| compound | space group | case | functional | mean atomic volume [Å³ per atom] | experimental value |
|---|---|---|---|---|---|
| orthorhombic Mn4Cu3Al | Immm | at 12 GPa | GGA-PBEsol | 10.7 | - |
| HfTa3Zn8 | P3m1 | - | GGA-PBEsol | 14.7 | - |
| rhombohedral GdNiGa4Ge2 | R-3m | - | GGA-PBEsol | 18.3 | - |
| cubic ordered Ge0.875Sn0.125 | P-43m | - | r²SCAN | 24.3 | - |
| SeO2 | Pmc21 | at 2 GPa | r2SCAN+D3(BJ) | 13.2 | SeO2 (P42/mbc) at ambient pressure: volume 14.65 Å³/atom (173 K, diffraction) |
| hexagonal PtZn2Ge | P63/mmc | -3% biaxial strain in the (0001) plane | r²SCAN | 15.2 | - |
| tetragonal In3P2Sb | I4/mmm | at 1 GPa | MACE-MPA-0 (machine-learned potential) | 23.4 | - |
| Ca2Cd3Cu2 | C2/m | - | r²SCAN | 21.7 | - |
| cubic palladium disulfide | - | at 4 GPa | rMS-RPBEl | 16.8 | PdS2 (Pbca) at ambient pressure: volume 18.99 Å³/atom (diffraction) |
| Ni2CuSn | Pmmn | - | GGA-PBEsol | 12.8 | Ni2CuSn (Fm-3m): volume 13.05 Å³/atom (diffraction) |
| rhombohedral PAt3 | R-3 | -0.75% biaxial strain in the (0001) plane | HSE06+D3(BJ) | 36.4 | - |
| tetragonal BaYPb | I4/mmm | - | r²SCAN | 38.3 | - |
| BaGdS2 | R-3m | -1.2% biaxial strain in the (0001) plane | PET-OMat-S (machine-learned potential) | 26.6 | - |
| La9Ir2Sn3 | P-3m1 | - | r²SCAN | 33.2 | - |
| CsNa2SbSe4 | I-42m | - | HSE | 34.4 | - |
| tetragonal BaAg2TlSe4 | I-42m | - | HSE | 27.9 | - |